First-principles data

Al8Fe4Th [I4/mmm]
functional: PET-OMat-S (machine-learned potential)
C44: 63.17 GPa
Voigt-Reuss-Hill Poisson ratio ν_VRH: 0.222
longitudinal acoustic velocity (polycrystalline average): 6.347 km s⁻¹
transverse acoustic velocity v_T in polycrystalline form: 3.795 km s⁻¹
θ_D^el: 507.0 K

GaAlO3 [R-3], +3% isotropic strain within the (0001) plane
functional: PBEsol
a: 5.033 Å
length of lattice vector c: 13.02 Å
volumetric mass density: 5.048 g/cm^3
mean nearest-neighbour (NN) spacing: 1.919 Å
minimum distance from Al to its nearest neighbors: 1.913 Å
maximum distance from Al to its first-shell neighbors: 1.987 Å

CrWO4 [Cmmm]
functional: PBE+U
a: 6.481 Å
unit-cell edge length b: 6.604 Å
length of lattice vector c: 3.161 Å

Ti3Pt3GeSi2 [P-62m]
functional: r²SCAN+rVV10
remark: doubtful: it includes the strain energy of another functional's geometry
formation enthalpy: -0.97 eV atom⁻¹

SnMnCu2O4 [I-42m]
functional: PBE
magnetic moment per atom: 0.58 μB per atom

alpha-PbMgNa2
functional: MACE-MPA-0 (machine-learned potential)
volume per atom: 29.0 Å^3/atom
observed: volume 28.75 Å³/atom (293 K, diffraction)

SrCaSn2O6 [I-42m]
functional: r2SCAN
computed band-gap energy: 2.81 eV

SbBiSe2Te [R3m]
functional: PET-OMAD-S+D3(BJ) (machine-learned potential)
volume per atom: 27.1 Å^3/atom

CoCuSbP [P3m1], +2% biaxial strain in the (11-20) plane
functional: SevenNet-0 (machine-learned potential)
strain-induced change in total energy: 4.574 meV per atom
direction-averaged in-plane stress σ_ip (positive for tension): 2.169 GPa

Co7Pd [Fmmm]
functional: PBEsol
formation enthalpy: 0.06 eV atom⁻¹

IrPtSi2 [P21/m], +2% biaxial strain in the (010) plane
functional: PBE
average DOS within approximately ±0.2 eV of the Fermi level: 0.193 states/eV per atom
strain-induced change in total energy: 12.76 meV per atom
direction-averaged in-plane stress σ_ip (positive for tension): 6.538 GPa

Nb2S5 [P2/m], at 4 GPa
functional: PBEsol
volume per atom: 22.3 Å^3/atom

PbSnSeTe [P4/mmm], +3% [001] uniaxial strain, lateral dimensions fixed
functional: r2SCAN
strain-induced change in total energy: 9.605 meV per atom
applied uniaxial stress (σ > 0 for tension): 3.111 GPa

WY2O6 [Cmce], same cell size and shape as Bi2WO6
functional: PBEsol
remark: doubtful
effective mass of electrons: 0.41 m_0

rhombohedral GeSe
functional: rev-vdW-DF2
volumetric mass density: 5.453 g/cm^3
mean nearest-neighbour (NN) spacing: 2.676 Å
a: 3.961 Å
length of lattice vector c: 10.19 Å
closest interatomic contact involving germanium: 2.676 Å
observed: c = 10.01 Å (powder XRD); GeSe (Pnma): density 5.6 g/cm³

BiAsO4 [I-4], at 1 gigapascals
functional: PBEsol
lowest zone-center optical phonon frequency (negative if imaginary): 51.33 cm^-1

Mo2SSe3 [Imm2], +2% isotropic strain within the (010) plane
functional: GFN1-xTB (tight binding)
remark: doubtful: it relaxed to a cell whose proportions differ from the given one's by over 8%
computed band-gap energy: 0.63 eV

Li2Ba [P6/mmm], same cell size and shape as BaAu2
functional: PBEsol
average DOS within approximately ±0.2 eV of the Fermi level: 0.747 states/eV per atom
Fermi velocity averaged over the Fermi surface: 3.706 10⁵ m/s

Al2Te3 [R3]
functional: PBEsol
computed band-gap energy: 0.68 eV
observed: Al2Te3 (hexagonal, P63mc): band gap 2.3 eV

cinnabar-type CdTe
functional: PET-OMat-S (machine-learned potential)
volume per atom: 32.3 Å^3/atom
observed: CdTe (F-43m): volume 34.01 Å³/atom (diffraction)

Li3BiS3 [R3c], on the lattice of Li3BiSe3
functional: LAK
computed smallest direct gap: 2.942 eV

Sn3Cu2Au [Cm], -1.5% isotropic strain within the (001) plane
functional: r2SCAN
a: 12.50 Å
unit-cell edge length b: 4.171 Å
length of lattice vector c: 9.123 Å
volumetric mass density: 9.496 g/cm^3
mean nearest-neighbour (NN) spacing: 2.600 Å
minimum distance from Cu to its nearest neighbors: 2.484 Å

NbN [I4_1md]
functional: PET-MAD-S 1.6 (machine-learned potential)
Hill shear modulus: 213.3 GPa
Hill Young's modulus E_H: 516.6 GPa
C11: 643.9 GPa
C12: 145.4 GPa
C13: 142.0 GPa
C33: 542.2 GPa
observed: NbN (hexagonal epsilon, P63/mmc): shear modulus 201 GPa (ceramic, 300 K, ultrasonic measurements), Young's modulus 510 GPa (ceramic, 300 K, ultrasonic measurements)

Cd3S2Se [P3m1], at 3 gigapascals
functional: vdW-DF
Hill shear modulus: 10.87 GPa
Hill Young's modulus E_H: 30.84 GPa
C11: 83.93 GPa
C12: 54.89 GPa
C13: 49.70 GPa